Simulation summary

LaScPt2Ge2 in P-3m1, (10-10) surface, 15.1 Å film by GGA-PBEsol => density of states within about 0.2 eV of the Fermi level 0.543 states/eV per atom
TiTa in Cmmm, (010) face, d_slab = 8.0 Å by GGA-PBEsol => density of states within about 0.2 eV of the Fermi level 1.580 states/eV per atom
LaSc2Ga4 in Immm, (100) face, d_slab = 8.1 Å by GGA-PBEsol => density of states within about 0.2 eV of the Fermi level 0.987 states/eV per atom
AuIn2Sn2Sb in R-3m, (11-20) face, d_slab = 5.4 Å by HSE (remark: doubtful) => density of states within about 0.2 eV of the Fermi level 0.493 states/eV per atom
VMo2, (010) film, about 11 Å thick ({110} on the underlying cubic axes), with Cr for the outermost V by r²SCAN => density of states within about 0.2 eV of the Fermi level 0.767 states/eV per atom
CrRh2, (010) slab, film thickness ca. 14 Å, Miller–Bravais indices {10-10} in the underlying hexagonal lattice by vdW-DF3-opt2 => density of states within about 0.2 eV of the Fermi level 1.341 states/eV per atom
HfTiBi in Pnma, (010) face, d_slab = 7.6 Å by GGA-PBEsol => density of states within about 0.2 eV of the Fermi level 1.254 states/eV per atom
ScHf2Zr4 in R-3m by r2SCAN+SOC => density of states within about 0.2 eV of the Fermi level 0.922 states/eV per atom
Ti2MoAl, (110) slab, ~14 Å thick, outermost Ti replaced by Nb by GGA-PBEsol => density of states within about 0.2 eV of the Fermi level 0.817 states/eV per atom
Co4Pt4Ni in I4/mmm by LDA => density of states within about 0.2 eV of the Fermi level 1.036 states/eV per atom, spin polarisation near the Fermi level -35.20 %, largest spin moment on one atom 1.708 μB
4H-metallic silver in P6_3/mmc, (10-11) face, d_slab = 6.6 Å by MS-PBEl => density of states within about 0.2 eV of the Fermi level 0.323 states/eV per atom
La3Ni3Ge2 in Cmcm, (110) surface, 7.8 Å film by optB88-vdW => density of states within about 0.2 eV of the Fermi level 0.738 states/eV per atom
SrMgZn in P4/nmm, (100) surface, 9.0 Å film by N12 (remark: doubtful) => density of states within about 0.2 eV of the Fermi level 0.776 states/eV per atom
Y2Ge3 in Immm, (001) face, d_slab = 12.5 Å by r²SCAN => density of states within about 0.2 eV of the Fermi level 0.593 states/eV per atom
ScNi2Zn in P4/mmm, (110) face, d_slab = 4.4 Å by GGA-PBEsol (remark: doubtful) => density of states within about 0.2 eV of the Fermi level 0.541 states/eV per atom
cubic Mn2FeGa, (110) face, d_slab = 4.0 Å by r²SCAN => density of states within about 0.2 eV of the Fermi level 0.665 states/eV per atom, spin polarisation near the Fermi level -21.19 %, largest spin moment on one atom 3.659 μB
Sn4S5 in I4/m, (001) face, d_slab = 8.3 Å by HSE => density of states within about 0.2 eV of the Fermi level 0.341 states/eV per atom
Sr2Cu2Zn in Immm, (100) face, d_slab = 8.5 Å by GGA-PBEsol => density of states within about 0.2 eV of the Fermi level 0.673 states/eV per atom
FeCo3Ni4 in R3m, (11-20) face, d_slab = 6.1 Å by GGA-PBEsol => density of states within about 0.2 eV of the Fermi level 1.278 states/eV per atom, spin polarisation near the Fermi level -68.87 %, largest spin moment on one atom 2.929 μB
Y2Zn2Al in P4/mbm, (100) face, d_slab = 10.4 Å by r²SCAN => density of states within about 0.2 eV of the Fermi level 0.892 states/eV per atom
Sc2SnN, (11-20) slab, ≈10-Å-thick layer, indices in the ordered crystal's lattice basis by r²SCAN => density of states within about 0.2 eV of the Fermi level 0.467 states/eV per atom
TiFeSi in Pnma, (010) face, d_slab = 5.8 Å by vdW-DF3-opt2 => density of states within about 0.2 eV of the Fermi level 0.955 states/eV per atom
ReOF2 in C2/m by v2-sregTM => density of states within about 0.2 eV of the Fermi level 0.203 states/eV per atom
Y3Ge2 in P4/mbm, (100) face, d_slab = 11.3 Å by HISS => density of states within about 0.2 eV of the Fermi level 0.698 states/eV per atom
HfTi3Cu2 in P4mm, (110) surface, 8.4 Å film by r2SCAN+SOC => density of states within about 0.2 eV of the Fermi level 1.218 states/eV per atom
NdCuGa3 in I4mm by r²SCAN => density of states within about 0.2 eV of the Fermi level 0.618 states/eV per atom, spin polarisation near the Fermi level 52.85 %, largest spin moment on one atom 3.186 μB [experiment: ordered moment = 2.13 μB (single crystal, for Nd, 0.3 K, single-crystal neutron diffraction)]
ZrPd5In4 in P4/mmm, (110) face, d_slab = 4.7 Å by HSE => density of states within about 0.2 eV of the Fermi level 0.402 states/eV per atom
Ru2O5 in C2/m, (001) face, d_slab = 9.7 Å by BEEF-vdW => density of states within about 0.2 eV of the Fermi level 0.671 states/eV per atom
MgV5Ru6 in Immm, (001) face, d_slab = 12.6 Å by HSE12s => density of states within about 0.2 eV of the Fermi level 0.587 states/eV per atom
BaCuSn2 in Cmcm, (001) face, d_slab = 6.9 Å by MS-PBEl => density of states within about 0.2 eV of the Fermi level 0.762 states/eV per atom
Sc2N, (001) slab, approximately 7 Å thick by PBEsol+SOC => density of states within about 0.2 eV of the Fermi level 1.127 states/eV per atom
Zr2BiO2 in I4/mmm, (101) face, d_slab = 3.5 Å by HSE => density of states within about 0.2 eV of the Fermi level 0.261 states/eV per atom